DFT results

GGA-PBEsol predicts that seifertite (SiO2) (Pbcn) has a calculated bandgap energy of 5.6 eV. Measurements on SiO2 (amorphous) find a band gap of 8.8 eV (photoconductivity threshold taken as the gap).

DFT-LDA predicts that a free-standing 2D crystal of GaSe (C2/m, no. 12) (3 layers) has a calculated bandgap energy of 0.8 eV. Measurements on GaSe (two tetralayers, P-6m2) find a band gap of 3.0 eV (few layers, film, 2 layers, 77 K, STS).

PW91 gives the (0 0 1) face of ε-FeSi-type NiSi (11.3 Å film) a calculated bandgap energy of 0.0 eV. Experimentally, bulk NiSi (Pnma) has a band gap of 0 eV (a metal, no gap).

GGA-PBE gives antifluorite K2S a calculated bandgap energy of 2.3 eV.